Calculated properties

crystal & space group & case & method & remark & result & expt. \\
\hline
Ca$_{3}$GeO$_{5}$ & No. 215 & on the lattice of Sr3GeO5 & MS1 & - & calculated band gap E$_{g}$ 2.65 eV & - \\
A15 AuV$_{3}$ & No. 223 & +2.4% biaxial strain in the (001) plane & MACE-MPA-0 (machine-learned potential) & - & strain energy per atom 9.553 meV/atom; average of the two in-plane principal stresses (tension taken as positive) 4.644 GPa & - \\
LaPt3Al2 & P6/mmm & +6.75% shear strain between [0001] and [11-20] & PET-OMAD-S (machine-learned potential) & - & strain energy per atom 15.52 meV/atom; shearing stress 4.091 GPa & - \\
CsCl-type CoSi & Pm-3m & - & HSE06 & - & calculated band gap E$_{g}$ 0.00 eV & - \\
PtRu$_{2}$Sc$_{3}$ & No. 65 & - & PBEsol & - & compression modulus 160 GPa & - \\
NiAs-type BaO & P63/mmc & +2.4% uniaxial strain along [1-100], other dimensions held & HSE06 & - & calculated E$_{g}$^dir 3.824 eV; strain energy per atom 4.053 meV/atom; stress along the uniaxial loading direction (positive for tension) 2.587 GPa & unstrained BaO (NaCl type, Fm-3m): smallest direct gap 3.98 eV (single crystal, 2 K, direct gap at X point) \\
ordered MgGe$_{2}$S$_{1.5}$Se$_{1.5}$ & No. 8 & - & r2SCAN & - & V/N 21.3 A^3/atom & - \\
bismuthinite (Bi2S3) & Pnma & -0.75% biaxial strain in the (100) plane & HSE06+D3(BJ) & - & calculated E$_{g}$^dir 1.905 eV; strain energy per atom 0.873 meV/atom; average of the two in-plane principal stresses (tension taken as positive) -0.829 GPa & Bi2S3 (Pnma): smallest direct gap 1.7 eV (electrodeposited film) \\
hexagonal diamond silicon & - & +2% biaxial strain in the (11-20) plane & LDA & without LO-TO splitting & maximum zone-center phonon frequency (no LO-TO splitting) 496 cm-1 & unstrained Si (4-layer polytype, P63/mmc): highest zone-centre phonon 516 cm⁻¹ (powder, Raman at room temperature) \\
SiTe2 & I-42d & -1.6% uniaxial strain along [001] & PET-OMat-S (machine-learned potential) & - & directionally averaged lattice thermal conductivity κ$_{L}$ at room temperature 1.820 W/mK; in-plane (⊥ c) lattice thermal conductivity at room temperature 1.812 W/mK; c-axis lattice thermal conductivity at room temperature 1.836 W/mK; lattice thermal conductivity (κ$_{xx}$ + κ$_{yy}$ + κ$_{zz}$)/3 at room temperature with one isotope per element 1.864 W/mK & - \\
Al2Ga2Sb3As & P3m1 & - & LDA & - & heat of formation -0.18 eV per atom & - \\
rock-salt SrO & Fm-3m & -0.8% biaxial strain in the (001) plane & r2SCAN & - & strain energy per atom 1.457 meV/atom; average of the two in-plane principal stresses (tension taken as positive) -1.737 GPa & - \\
MgBe2S3 & Cc & - & optB86b-vdW & - & heat of formation -1.30 eV per atom & - \\
MoSnTe$_{4}$ & No. 187 & - & r2SCAN & doubtful: it includes the strain energy of another functional's geometry & heat of formation -0.06 eV per atom & - \\
gallium(III) telluride & No. 44 & - & B3PW91 & - & calculated E$_{g}$^dir 1.456 eV & - \\
Bi$_{4}$InTl$_{3}$Ba$_{4}$ & No. 8 & - & PBEsol & - & wavenumber of the lowest-lying optical phonon at the Brillouin zone centre (negative if imaginary) 33.00 cm-1 & - \\